When KLaHf2O6 [I-42m] (-1.5% uniaxial strain along [001]) is calculated with MACE-MPA-0+D3(BJ) (machine-learned potential) (remark: without LO-TO splitting), the highest zone-center phonon is 791 cm⁻¹.
When rhombohedral gallium(II) sulfide [R-3m] (-3% [1-100] uniaxial strain) is calculated with PBE+D3(BJ) (remark: without LO-TO splitting), the highest zone-center phonon is 375 cm⁻¹. Measurements on GaS (3R rhombohedral R-3m) find a highest zone-centre phonon of 362 cm⁻¹ (film, Raman).
When tetragonal KScSn2O6 [P4/mmm] is calculated with CHGNet 0.3.0 (machine-learned potential) (remark: without LO-TO splitting), the highest zone-center phonon is 817 cm⁻¹.
When orthorhombic CdHg2Se3 [C222] is calculated with Stillinger-Weber (force field) (remark: without LO-TO splitting), the highest zone-center phonon is 238 cm⁻¹.
We ran GGA-PBEsol on MgGeN2 [R-3m] (on the lattice of MgSnN2) (remark: without LO-TO splitting) and found that its highest zone-center phonon is 536 cm⁻¹.
When metacinnabar (mercury sulfide) is calculated with rVV10 (remark: without LO-TO splitting), the highest zone-center phonon is 156 cm⁻¹. Experiment gives HgS (F-43m) a highest zone-centre phonon of 177 cm⁻¹ (film, optical spectra).
When trigonal InGaAlSb3 [P3m1] is calculated with GGA-PBEsol (remark: without LO-TO splitting), the highest zone-center phonon is 311 cm⁻¹.
When trigonal copper gallium oxide [P3m1] is calculated with SevenNet-l3i5 (machine-learned potential) (remark: without LO-TO splitting), the highest zone-center phonon is 614 cm⁻¹. Measurements on CuGaO2 (rhombohedral delafossite, R-3m) find a highest zone-centre phonon of 729 cm⁻¹ (Raman spectroscopy).
When Al2TeO6 [P42/mnm] is calculated with MACE-MPA-0 (machine-learned potential) (remark: without LO-TO splitting), the highest zone-center phonon is 748 cm⁻¹.
We ran GGA-PBE on cubic cesium hafnium iodide [Fm-3m] (remark: without LO-TO splitting) and found that its highest zone-center phonon is 144 cm⁻¹.
When δ-GaSe [P63mc] (+2.4% biaxial strain in the (0001) plane) is calculated with r²SCAN+D3(BJ)-ATM (remark: without LO-TO splitting), the highest zone-center phonon is 300 cm⁻¹. As measured, unstrained GaSe (ε, P-6m2) has a highest zone-centre phonon of 307.8 cm⁻¹ (298 K, A1' mode, Raman).
When rhombohedral InAlO3 [R3m] is calculated with GGA-PBEsol (remark: without LO-TO splitting), the highest zone-center phonon is 648 cm⁻¹.